{"formula": "AlB2-type B2Nb", "xc": "GGA-PBE", "average volume per atom [Å³ per atom]": 9}
{"formula": "chalcopyrite AgInTe2", "xc": "GGA-PBE", "average volume per atom [Å³ per atom]": 35, "lab value": "volume 33.02 Å³/atom (diffraction)"}
{"formula": "tetragonal AsNbSi", "sg": "No. 129", "case": "+2% biaxial strain in the (001) plane", "xc": "r²SCAN", "average volume per atom [Å³ per atom]": 17, "lab value": "unstrained AsNbSi (P4/nmm): volume 16.04 Å³/atom (diffraction)"}
{"formula": "diamond (C)", "xc": "GGA-PBE", "average volume per atom [Å³ per atom]": 6, "lab value": "volume 5.67 Å³/atom (323 K, diffraction)"}